A neutral missing Ti atom in C2TaTi [R-3m] (periodic cell with 28 atoms) was studied in DFT-PBEsol, where its density of states within about 0.4 eV of the Fermi energy equals 0.244 states/eV per atom.
Within DFT-PBEsol, TiW [Cmmm] is found to have a density of states within about 0.2 eV of the Fermi energy of 1.355 states/eV per atom and a Fermi velocity averaged over the Fermi surface of 4.166 10⁵ m/s.
Within PBE+D3(BJ), I incorporated on the Se sublattice in ordered GaSe0.25S0.75 [P3m1] (substituted fraction x = 1/4) is found to have a substitutional energy of 1.36 eV.
A neutral In vacancy in InGa3Se4 [P3m1] (32-atom cell, from the pure elements) was studied in PBE+D3(BJ), where its ΔEf equals 2.98 eV.
Within PBE+D3(BJ), HfS4Se4Sn3 [Pm] (remark: doubtful) is found to have a mh* (harmonic average over directions) of 0.496 m0.
The (11-20) face of ordered Ga0.5Al0.5P [R3m] (slab thickness = 5.8 Å) was studied in DFT-PBE, where its VBM depth below vacuum equals 5.66 eV.
Within PET-OMAD-S (machine-learned potential), Li3PS2Se2 [Fmm2] is found to have a K0 of 31 GPa.
Mn incorporated on the Co sublattice (site 1 of 5) in Co5Fe3Pt8 [Amm2] (10% Mn-doped) was studied in DFT-PBEsol, where its density of states within about 0.4 eV of the Fermi energy equals 1.036 states/eV per atom, its electron spin polarization in an energy window around EF equals -42.99 %, its net magnetic moment of the simulation cell (spin only) equals 43.47 Bohr magnetons and its maximum site-projected spin moment equals 3.292 Bohr magnetons.
Within SevenNet-0+D3(BJ) (machine-learned potential), In8NO11 [P1] (distant pair) (remark: doubtful: the cells may differ in a second way, such as a distortion that only some of them made, so their differences needn't come from the stated change) is found to have a defect pairing energy (negative when pairing is favourable) of 0.480 eV.
The (001) face of C49-titanium disilicide (slab thickness = 8.9 Å) was studied in DFT-PBEsol, where its γ_surf equals 1.85 J/m^2.
IrMoO8Ru2 [Pm] was studied in DFT-PBEsol (remark: doubtful: the cell isn't fully relaxed), where its density of states within about 0.4 eV of the Fermi energy equals 0.627 states/eV per atom, its maximum site-projected spin moment equals 0.000 Bohr magnetons and its formation energy referenced to the P2/m phases of Ru3IrO8 and Mo3IrO8 equals -15.77 meV per atom.
Within DFT-PBE, the (111) surface of L12 Pd3Fe [Pm-3m] (11.2 Å film) (remark: doubtful) is found to have a total magnetic moment per atom of 1.04 Bohr magnetons per atom.
A 2D form of VSe2 (vanadium diselenide) (biaxially strained in-plane by +1.5%) was studied in DFT-PBEsol (remark: not the ground state), where its workfunction equals 5.07 eV.
N incorporated on the C sublattice (site 1 of 3) in CSi3 [P3m1] (16.7% N-doped) was studied in DFT-PBEsol, where its unit cell dimension a equals 3.415 Å, its c-axis length equals 17.72 Å, its average distance from the impurity site to the 4 nearest atoms equals 1.963 Å and its ΔV/V (per-atom volumes) equals 0.806 %.
Experimentally, bulk ZrO2 (monoclinic, P21/c) has a smallest direct gap of 5.3 eV (electron energy loss spectroscopy). The (100) surface of ZrO2 [Pca21] (5.3 Å film) was studied in HSE06@PBE, where its theoretical lowest direct band-gap energy E_dir equals 5.623 eV.
A neutral missing Ge atom in MgGeN2 (magnesium germanium nitride) [P3m1] (+2% biaxial epitaxial strain on (0001) (ordered-phase indexing), 36-atom simulation cell) was studied in DFT-PBEsol, where its max. displacement of host atoms equals 0.453 Å.
P incorporated on the Se sublattice in ordered Zr0.5Ti0.5S1.5Se0.5 [P3m1] (substituted fraction x = 1/4) was studied in r2SCAN+D3(BJ) (remark: doubtful), where its substitutional energy equals 2.03 eV.
Within DFT-PBEsol, Li3AlGa2S3Se3 [Cm] is found to have a formation energy per atom of -0.94 eV atom⁻¹.
ordered CdS0.5Te0.375Se0.125 [P3m1] was studied in DFT-PBE, where its formation energy per atom equals -0.53 eV atom⁻¹.
AlInS3 [R3c] was studied in DFT (LDA), where its mh* (harmonic average over directions) equals 0.659 m0.
ordered SnS1.5Se0.5 [C2/m] was studied in rev-vdW-DF2, where its volume equals 24.0 Å³/atom.
The (100) surface of NbNi3 [Pmmn] (8.4 Å film) was studied in PET-OMat-S (machine-learned potential), where its γ_surf equals 2.21 J/m^2.
Zr substituting for Ti in Ti2AlC MAX phase [P63/mmc] (1 in 16) was studied in DFT-PBE, where its density of states within about 0.4 eV of the Fermi energy equals 0.392 states/eV per atom.
A neutral O vacancy in Cu2O [P42/nnm] (under +0.8% of biaxial strain in the (001) plane, 24-atom cell, Cu-rich) was studied in DFT-PBEsol, where its ΔEf equals 1.06 eV.
The (100) surface of CsPbBr3 [I4/mcm] (16.2 Å film) was studied in PBE+D3 (remark: doubtful: it includes the strain energy of another functional's geometry), where its γ_surf equals 0.24 J/m^2.
Within DFT-PBEsol, the (010) face of AsGa3Sb2 [Imm2] (slab thickness = 12.7 Å) is found to have a conduction band minimum below the vacuum level of 4.26 eV.
Within DFT-PBE, a neutral missing Si atom in willemite-II silicon nitride (periodic cell with 28 atoms) is found to have a net magnetic moment of the simulation cell (spin only) of 4 Bohr magnetons and a maximum site-projected spin moment of 0.742 Bohr magnetons.
A neutral Au vacancy (11-fold site) in Li4Au2SiSn [R3m] (32-atom cell) was studied in DFT-PBE, where its density of states within about 0.4 eV of the Fermi energy equals 0.267 states/eV per atom.
A 2D form of BiSbSeTe2 [R3m] (3-layer) was studied in PBE+D3(BJ) (remark: doubtful), where its VBM depth below vacuum equals 4.73 eV.
A sheet of Bi3Sb3Se2STe6 was studied in DFT-PBE (remark: doubtful), where its conduction band minimum below the vacuum level equals 4.07 eV.
Within GFN1-xTB (tight binding), a neutral S vacancy (next to 3 Nb) in NbMoS4 [P-6m2] (24-atom cell) is found to have a density of states within about 0.4 eV of the Fermi energy of 0.439 states/eV per atom.
Within DFT-PBEsol, the (110) surface of TiZrCN [P4/mmm] (9.0 Å film) is found to have a workfunction of 3.20 eV.